Bi4(Te2O10)(IO3)2Cl2 (Cc): theory against experiment

Volume. Calculations give 16.55 Å³/atom with r2SCAN. Measurements give 16.33 Å³/atom (293 K, diffraction).